{"formula": "Ag4SrAs2", "sg": "R-3m", "xc": "AM05", "density of states within about 0.2 eV of the Fermi level [states/eV per atom]": 0.122}
{"formula": "CdLi2SiSeSTe2", "sg": "Cm", "xc": "r2SCAN meta-GGA", "remark": "doubtful", "mean electronic relative permittivity": 5.710, "long-wavelength refractive index (mean over directions)": 2.389}
{"formula": "AuTa", "sg": "P4/nmm", "case": "uniaxially strained by +2.4% along [100]", "xc": "PET-OMAD-S (machine-learned potential)", "volume [Å³ per atom]": 17.3}
{"formula": "chromium monogermanide (CrGe)", "sg": "P2_13", "case": "ε_biax = +1% in the (001) plane", "xc": "PBEsol+DMFT", "largest lasting moment of a d shell in the paramagnet [μB]": 1.387, "largest instantaneous moment of a d shell [μB]": 2.451, "mass enhancement of the quasiparticles": 2.765}
{"formula": "Sn2Hg2ZnS5", "sg": "I-4m2", "xc": "DFT (PBEsol)", "lowest optical phonon at the zone centre (negative if imaginary) [cm⁻¹]": -67.54}
{"formula": "PdV", "sg": "Pmma", "xc": "rMS-RPBEl", "volume [Å³ per atom]": 13.9}
{"formula": "AuTlBr4", "sg": "C2/m", "xc": "r2SCAN+rVV10", "lattice constant a [Å]": 7.725, "lattice constant b [Å]": 12.86, "lattice constant c [Å]": 4.158, "density [g/cm³]": 6.158, "mean distance to the nearest neighbour [Å]": 2.606, "β of the conventional cell [°]": 109.7}
{"formula": "NiIr2La2", "sg": "C2/m", "xc": "r2SCAN-L", "density of states within about 0.4 eV of the Fermi level [states/eV per atom]": 0.646}
{"formula": "IrTi", "sg": "Pnma", "xc": "r2SCAN meta-GGA", "volume [Å³ per atom]": 15.1, "lab value": "IrTi (P4/mmm): volume 15.21 Å³/atom (diffraction)"}
{"formula": "AgCuFr2O4", "sg": "Amm2", "xc": "TM", "formation energy [eV per atom]": -0.82}
{"formula": "trimanganese silicide (Mn3Si)", "sg": "P6_3/mmc", "xc": "r2SCAN meta-GGA", "remark": "not the ground state; doubtful", "bulk modulus [GPa]": 132}
{"formula": "HfRh", "sg": "Pm-3m", "xc": "HSE06 hybrid DFT", "density of states within about 0.2 eV of the Fermi level [states/eV per atom]": 0.720, "mean Fermi velocity [10⁵ m/s]": 6.641}
{"formula": "Al8P4As3Sb", "sg": "P3m1", "case": "-2.25% uniaxial strain along [11-20], other dimensions held", "xc": "HSE06 hybrid DFT", "theoretical smallest direct gap [eV]": 1.113, "energy relative to the unstrained cell [meV/atom]": 5.326, "uniaxial stress, positive in tension [GPa]": -3.403}
{"formula": "ordered Zr1.5Ti1.5C2", "sg": "C2", "xc": "DFT (PBEsol)", "remark": "without LO-TO splitting", "highest zone-center phonon [cm⁻¹]": 666}
{"formula": "Ca4CoCuAg2N2", "sg": "I4/mmm", "case": "on the lattice of Sr4CoCuAg2N2", "xc": "SevenNet-l3i5 (machine-learned potential)", "remark": "without LO-TO splitting", "highest zone-center phonon [cm⁻¹]": 653}
{"formula": "In4NP2As", "sg": "R3m", "case": "pressurized to 8 GPa", "xc": "HSE06 hybrid DFT", "density of states within about 0.2 eV of the Fermi level [states/eV per atom]": 0.042}
{"formula": "Al2GaP2As", "sg": "I-4m2", "xc": "mBEEF", "theoretical smallest direct gap [eV]": 2.203}
{"formula": "Al2Ga4AsP5", "sg": "Cm", "xc": "HISS", "theoretical band gap [eV]": 2.52}
{"formula": "SnGeSi", "sg": "P-3m1", "case": "ε_biax = +4.5% in the (0001) plane", "xc": "r2SCAN meta-GGA", "theoretical band gap [eV]": 0.00}
{"formula": "10H-zinc sulfide", "sg": "P6_3mc", "case": "ε_biax = -0.8% in the (0001) plane", "xc": "HSEsol", "theoretical band gap [eV]": 3.27, "lab value": "unstrained ZnS (phase not stated): band gap 3.6 eV (bulk)"}
{"formula": "CuHgAl4", "sg": "P4/mmm", "xc": "r2SCAN meta-GGA", "density [g/cm³]": 5.805, "mean distance to the nearest neighbour [Å]": 2.528, "mean distance from Hg to its 8 nearest neighbours [Å]": 2.683, "mean distance from Cu to its 8 nearest neighbours [Å]": 2.497}
{"formula": "B2PSb", "sg": "R3m", "case": "ε_biax = +4.5% in the (11-20) plane", "xc": "DFT (PBEsol)", "energy relative to the unstrained cell [meV/atom]": 54.66, "mean in-plane stress, positive in tension [GPa]": 12.32}
{"formula": "NbZrAs2", "sg": "P6_3mc", "xc": "SevenNet-l3i5 (machine-learned potential)", "shear modulus (Hill average) [GPa]": 44.27, "Young's modulus (Hill average) [GPa]": 119.7, "elastic constant C11 [GPa]": 161.4, "elastic constant C12 [GPa]": 102.6, "elastic constant C13 [GPa]": 132.0, "elastic constant C33 [GPa]": 184.4}
{"formula": "CrB-type YGe", "sg": "Cmcm", "case": "+0.8% biaxial strain in the (001) plane", "xc": "r2SCAN meta-GGA", "theoretical band gap [eV]": 0.00, "lab value": "unstrained YGe (Cmcm): band gap 0 eV (metallic, no gap)"}
{"formula": "CdNSe3", "sg": "R-3", "xc": "HSE06+D3(BJ)", "formation energy [eV per atom]": 0.24}
{"formula": "CuPt2Rh", "sg": "Pmmm", "xc": "DFT-LDA", "volume [Å³ per atom]": 13.6}
{"formula": "La2MgO4", "sg": "Imma", "xc": "DFT (PBEsol)", "remark": "without LO-TO splitting", "highest zone-center phonon [cm⁻¹]": 580}
{"formula": "ordered HgSe0.2Te0.8", "sg": "Imm2", "xc": "HSE06 hybrid DFT", "theoretical band gap [eV]": 0.00}
{"formula": "ZnNbZr", "sg": "I4mm", "xc": "DFT (PBEsol)", "volume [Å³ per atom]": 17.7}
{"formula": "RbH2PO3S", "sg": "Cm", "xc": "HSE06 hybrid DFT", "theoretical band gap [eV]": 5.88}
{"formula": "Zr2Hf2C", "sg": "P-3m1", "xc": "r2SCAN+rVV10", "formation energy [eV per atom]": -0.47}
{"formula": "NbTa6", "sg": "R-3", "xc": "r2SCAN meta-GGA", "volume [Å³ per atom]": 18.0}